Simulation summary

PET-OMat-S (machine-learned potential) run on NiAgCu2Al6 [P3m1] finished: minimum optical phonon frequency ω_min at the Γ point (imaginary modes negative) = 70.38 cm^-1
PBEsol run on Sn3SeTe2 [I4/mmm], at 3 GPa finished: V/N = 28.0 Å3/atom
PBEsol+DMFT run on AgPt2PdO6 [Cmmm, No. 65], +2.4% biaxial strain in the (001) plane, other dimensions held finished: calculated electronic band gap = 0.00 eV
LDA run on C7H9NO2S [P1, No. 1], at 3 GPa finished: calculated electronic band gap = 3.76 eV
PBEsol run on GaPt2Si [P21/m, No. 11] finished: E_form = -0.75 eV per atom
PBEsol run on Al10RhCuNi8 [I4/mmm, No. 139], +3% biaxial strain in the (001) plane finished: density of electronic states g(E) within roughly 0.4 eV on either side of the Fermi level = 0.423 states/eV per atom, E_strain = 10.86 meV atom⁻¹, average of the two in-plane principal stresses (tension taken as positive) = 4.946 GPa
r2SCAN run on VWO5 [Cm] finished: total magnetic moment per atom = 0.14 μB/atom
BLYP run on Al6ScCa [P4/mmm, No. 123] finished: density of electronic states g(E) within roughly 0.2 eV on either side of the Fermi level = 0.350 states/eV per atom
PBEsol run on Ca2ZnWO6 [Fm-3m] finished: compression modulus = 158 GPa
Stillinger-Weber (force field) run on ZnHg3Cd2S6 [Cm, No. 8], at 4 GPa finished: V/N = 22.8 Å3/atom
MACE-MPA-0 (machine-learned potential) run on Cu4Hf2Te5S [Cm] finished: V/N = 24.6 Å3/atom
RS-DDH run on CsAgCdSe2 [I-4m2], on the lattice of CsAgCdTe2 finished: calculated electronic band gap = 1.60 eV
HSE06 run on ordered AlSe0.5S0.5 [P2/m, No. 10] finished: average electron effective mass = 0.92 m₀
SevenNet-l3i5 (machine-learned potential) run on TiPrGe [P4/nmm, No. 129], +2.4% biaxial strain in the (100) plane, other dimensions held finished: E_strain = 13.31 meV atom⁻¹, average of the two in-plane principal stresses (tension taken as positive) = 3.693 GPa
PBEsol run on α-Ti3C2Si, +2% biaxial strain in the (10-10) plane finished: density of electronic states g(E) within roughly 0.4 eV on either side of the Fermi level = 0.317 states/eV per atom, E_strain = 12.23 meV atom⁻¹, average of the two in-plane principal stresses (tension taken as positive) = 8.034 GPa
r2SCAN run on CuBiO2 [R-3m, No. 166] finished: compression modulus = 109 GPa
HSE06 run on Zr4CoN5 [I4/m, No. 87], spins alternating (001) planes finished: total magnetic moment per atom = 0.00 μB/atom
rVV10 run on C4MnNS5 [C2/c, No. 15], at 1 GPa finished: longest Mn–X distance (X = first-shell neighbor) = 1.843 Å, volume change = -7.815 %
LDA run on NiLuSi2 [Cmcm, No. 63] finished: density of electronic states g(E) within roughly 0.2 eV on either side of the Fermi level = 0.537 states/eV per atom
B3PW91 run on ordered Cd0.5Hg0.5Se [R3m, No. 160] finished: calculated electronic band gap = 0.72 eV
r2SCAN run on Sn2MgPb2Se5 [R-3m, No. 166] finished: E_form = -0.69 eV per atom
PET-OMat-S (machine-learned potential) run on ordered Mg0.25Zn0.75Se [P3m1, No. 156] finished: V/N = 24.4 Å3/atom
r2SCAN run on Au2KP [I-42d, No. 122], -0.75% biaxial strain in the (001) plane finished: V/N = 30.3 Å3/atom
PBEsol run on Ni8AuRhV2 [P-4m2, No. 115] finished: calculated density = 10.44 g/cm³, average nearest-neighbor distance ⟨d_NN⟩ = 2.408 Å, lattice parameter a = 4.607 Å, c lattice constant = 6.530 Å, Rh-site bond length averaged over the 16 nearest neighbours = 2.711 Å
HSE06+D3(BJ) run on TaHf4S9Te [P3m1, No. 156] finished: density of electronic states g(E) within roughly 0.4 eV on either side of the Fermi level = 0.203 states/eV per atom
vdW-DF2 run on bismuth bromide [P21/c, No. 14], +1% uniaxial strain along [010] finished: average electron effective mass = 0.66 m₀
HSE06+D3(BJ) run on C6H22Br4N2Sn [P-1, No. 2], at 3 GPa finished: calculated electronic band gap = 5.34 eV
WC run on CuYBaS3 [Cmcm, No. 63] (remark: doubtful: it includes the strain energy of another functional's geometry) finished: E_form = -1.80 eV per atom
PBEsol+SOC run on SmKSe2 [R-3m, No. 166], on the lattice of KSmTe2 finished: density of electronic states g(E) within roughly 0.2 eV on either side of the Fermi level = 2.032 states/eV per atom, largest atomic spin magnetic moment = 5.208 μB, magnitude of the largest atomic orbital magnetic moment = 2.009 μB
SOGGA run on B11 CuTi finished: V/N = 13.7 Å3/atom; vs lab value: volume 14.22 Å³/atom (diffraction)
BLYP run on Ag4CuNiSn2 [Pm] (remark: doubtful: it relaxed to a cell whose proportions differ from the given one's by over 8%) finished: calculated electronic band gap = 0.00 eV
AM05 run on CoNaRb2H6 [P-3m1, No. 164] finished: V/N = 17.0 Å3/atom